{"compound": "Li4BaN2", "space_group": "I41/amd", "method": "PBE+D3(BJ)", "remark": "doubtful: it includes the strain energy of another functional's geometry", "E_form [eV per atom]": -0.5}
{"compound": "ScBiAlInO6", "space_group": "R3", "method": "DFT (PBE)", "remark": "doubtful", "electron band mass [m0]": 1.39}
{"compound": "IrCu2Al", "space_group": "R3m", "system": "at 2.5 GPa", "method": "WC", "electronic density of states near the Fermi level (within about 0.2 eV) [states/eV per atom]": 0.446}
{"compound": "SnSiC2", "space_group": "R3m", "method": "DFT (PBEsol)", "electron band mass [m0]": 0.31}
{"compound": "TiSn2S6", "space_group": "P-3m1", "method": "PBE+D3(BJ)", "calculated band gap Eg [eV]": 0.4}
{"compound": "MgZnO2", "space_group": "P3m1", "method": "PBE+U", "cell volume per atom [A^3/atom]": 12}
{"compound": "CuGeSTe", "space_group": "R3m", "method": "PET-OMat-S (machine-learned potential)", "elastic tensor component C44 [GPa]": 25.57, "Hill-averaged Poisson ratio": 0.378, "polycrystalline longitudinal sound velocity [km s⁻¹]": 3.835, "transverse wave speed cT in a polycrystalline solid [km s⁻¹]": 1.698, "θD from the mean sound velocity [K]": 210.2}
{"compound": "TiZnTe4", "space_group": "P2/m", "method": "DFT (LDA)", "electronic density of states near the Fermi level (within about 0.4 eV) [states/eV per atom]": 0.534}
{"compound": "beta-LiAl", "space_group": "Fd-3m", "method": "RPBE", "cell volume per atom [A^3/atom]": 17}
{"compound": "iron orthosilicate (Fe2SiO4)", "space_group": "I-42m", "method": "DFT (PBE)", "remark": "not the ground state", "magnetic moment per atom [μB per atom]": 1.1}
{"compound": "Ta3CN2", "space_group": "C2/m", "system": "under uniaxial strain of +0.5% in the [100] direction", "method": "optB88-vdW", "calculated band gap Eg [eV]": 0.0}
{"compound": "TiPN3", "space_group": "Amm2", "method": "DFT (PBE)", "calculated direct band gap [eV]": 0.637}
{"compound": "tetragonal hafnium oxide", "method": "DFT (PBE)", "remark": "without LO-TO splitting", "highest optical phonon frequency at Γ [cm-1]": 652, "observed": "HfO2 (P21/c): highest zone-centre phonon 773 cm⁻¹ (Raman scattering)"}
{"compound": "ScCd4", "space_group": "I4/m", "system": "under uniaxial strain of -1% in the [001] direction", "method": "DFT (PBEsol)", "mean transverse normal strain [%]": 0.338}
{"compound": "HfW3C2", "space_group": "P63/mmc", "system": "+2% equibiaxial strain in (0001), other strain components zero", "method": "WC", "electronic density of states near the Fermi level (within about 0.4 eV) [states/eV per atom]": 0.778, "E_strain [meV/atom]": 18.39, "mean in-plane normal stress in the tension-positive convention [GPa]": 10.82}
{"compound": "hafnium nitride bromide (HfNBr)", "system": "2D sheet, isotropic in-plane strain of +2%", "method": "DFT (PBE)", "electron affinity (EA) [eV]": 4.2}